DFT results

* NbWCAs in Pmma: PET-MAD-S 1.6 (machine-learned potential) shear modulus (Hill average) 78.06 GPa, Young's modulus (Hill average) 205.2 GPa, Poisson's ratio (Hill average) 0.314, longitudinal speed of sound in a polycrystal 5.202 km/s, transverse speed of sound in a polycrystal 2.708 km/s, elastic Debye temperature 372.7 K
* ordered AlP<sub>0.5</sub>As<sub>0.5</sub> in Pmn2<sub>1</sub>: GFN1-xTB (tight binding) (remark: without LO-TO splitting) highest zone-center phonon 401 cm-1
* inverse perovskite Ca<sub>3</sub>SnO, shear strain of +2.4% between the [001] and [110] directions: PBEsol mean distance to the nearest neighbour 2.578 Å, shortest distance from Sn to its first shell of neighbours 3.346 Å, longest distance from Sn to its first shell of neighbours 3.403 Å
* Ge<sub>2</sub>As<sub>2</sub>Te<sub>5</sub> in P-3m1: rev-vdW-DF2 lattice constant a 4.149 Å, lattice constant c 16.68 Å, density 6.231 g/cm³, mean distance to the nearest neighbour 2.915 Å, shortest distance from Ge to its first shell of neighbours 2.957 Å, longest distance from Ge to its first shell of neighbours 2.983 Å [observed: a = 4.084, c = 17.01 Å (trigonal), density = 6.3 g/cm³ (trigonal, X-ray density)]
* MnBO<sub>3</sub> in R-3c: PBE magnetic moment 0.80 μB/atom
* Li<sub>2</sub>TaNbO<sub>6</sub> in R-3: MACE-MPA-0 (machine-learned potential) elastic constant C44 105.3 GPa, Poisson's ratio (Hill average) 0.224, longitudinal speed of sound in a polycrystal 6.817 km/s, transverse speed of sound in a polycrystal 4.063 km/s, elastic Debye temperature 601.6 K
* Ga<sub>4</sub>TeSe<sub>2</sub>S in P3m1: PBE+D3(BJ) (remark: doubtful) mean electronic relative permittivity 8.520, long-wavelength refractive index (mean over directions) 2.919
* NiSb3 in Im-3, on the lattice of RhSb3: PBE density of states within about 0.4 eV of the Fermi level 0.536 states/eV per atom
* cubic CsSnBr3 in Pm-3m: PBEsol shear modulus (Hill average) 9.39 GPa, Young's modulus (Hill average) 24.74 GPa, elastic constant C11 52.86 GPa, elastic constant C12 7.39 GPa, elastic constant C44 4.69 GPa
* half-Heusler TiPtGe in F-43m, -1% biaxial strain in the (111) plane: r²SCAN lowest optical phonon at the zone centre (negative if imaginary) 198.0 cm⁻¹
* WVSi2 in Pmm2, +1.2% biaxial strain in the (010) plane: PBE longest distance from V to its first shell of neighbours 2.505 Å, strain normal to the (010) plane -1.303 %
* PdZnAl<sub>4</sub> in I422: PBE theoretical band gap 0.00 eV
* Ag<sub>2</sub>Ga<sub>2</sub>SSe<sub>3</sub> in P3m1, at the lattice parameters of In<sub>2</sub>Ga<sub>2</sub>SSe<sub>3</sub>: LDA (remark: doubtful) density of states at the Fermi level 0.682 states/eV per atom
* Ti2NiAl3 in Pmm2: LDA (remark: doubtful: it includes the strain energy of another functional's geometry) formation energy -0.44 eV/atom
* sphalerite (ZnS), under biaxial strain of +1% in the (111) plane: LDA theoretical smallest direct gap 2.264 eV [observed: unstrained ZnS (sphalerite, F-43m): band gap = 3.6 eV]
* Hf<sub>3</sub>N<sub>2</sub>O<sub>3</sub> in Cmcm: PBEsol volume 13.8 Å³/atom
* PbSnSe<sub>2</sub> in R-3m, at a pressure of 2 GPa: PBEsol change in volume -3.346 %
* Sr2MnFeO6 in P4/mmm: r2SCAN+rVV10 density of states within about 0.2 eV of the Fermi level 0.090 states/eV per atom, spin polarisation near the Fermi level 64.44 %, largest spin moment on one atom 3.278 μB
* MnZrO<sub>3</sub> in R-3: PBEsol (remark: doubtful) hole mass (harmonic mean over directions) 3.562 m_e
* LiNbO3-type LiTaO<sub>3</sub>, +2.25% biaxial strain parallel to (0001), zero out-of-plane strain: r2SCAN0 theoretical band gap 6.22 eV [observed: unstrained LiTaO3 (R3c): band gap = 4.8 eV (powder, UV-vis diffuse reflectance)]
* Rb4SrSe2F2 in P4/mmm: HSE06+D3(BJ) theoretical smallest direct gap 2.071 eV
* GeCSi10 in Cm: r2SCANh theoretical band gap 0.61 eV
* Ba<sub>4</sub>Zr<sub>3</sub>SnO<sub>12</sub> in Im-3m: PBE volume 15.2 Å³/atom
* Pb<sub>2</sub>Pd<sub>3</sub>Ge in R-3m: r2SCAN+SOC theoretical band gap 0.00 eV